Computed values

| Crystal | Space group | Theory | V/N [Å^3/atom] | lab value |
|---|---|---|---|---|
| Cu₂Si₂PN₅ | Cmc2₁ | r2SCAN | 9.9 | - |
| delafossite CuFeO₂ | - | PBE | 11.6 | volume = 11.41 Å³/atom (diffraction) |
| Sr₂Lu₂S₅ | C2/m | r2SCAN+rVV10 | 24.6 | - |
| Na₂PdH₆ | P4₂/mnm | r2SCAN | 11.8 | - |